MnCoB2 [Pmc21], at 4 GPa
functional: r2SCAN
magnetic moment: 0.56 μB per atom
experimental value: Co0.5Mn0.5B (alloy, Pnma) at ambient pressure: saturation moment per atom 0.4245 μB (VSM)

Y4Co3Pt [No. 123]
functional: HSE06
magnetic moment: 0.25 μB per atom

UIrSn2 [No. 71]
functional: PBEsol
magnetic moment: 0.57 μB per atom

CrWN2 [No. 160], 120° spin-spiral state
functional: PBEsol
magnetic moment: 0.00 μB per atom

Co3Rh3Pt2 [No. 25]
functional: r2SCAN
magnetic moment: 1.20 μB per atom

NpGe3 [No. 123]
functional: HSE06
magnetic moment: 0.00 μB per atom

FeCo2Ir2ZnGa2 [No. 74]
functional: PBEsol
magnetic moment: 0.59 μB per atom

MnGaSbS [R3m]
functional: r2SCAN
remark: not the ground state
magnetic moment: 1.25 μB per atom

MnIr3Al2 [No. 164], at 15 GPa
functional: PBEsol+SOC
magnetic moment: 0.66 μB per atom

CrNiSn [No. 216]
functional: PBEsol+SOC
remark: not the ground state
magnetic moment: 0.71 μB per atom

FeBr3 [R-3], at 0.5 GPa
functional: HSE06
magnetic moment: 0.00 μB per atom

EuSe2 [No. 139]
functional: OFR2
magnetic moment: 2.12 μB per atom
experimental value: EuSe2 (tetragonal, I4/mcm): saturation moment per atom 2.333 μB (single crystal, in a saturating field, 2 K, isothermal magnetisation)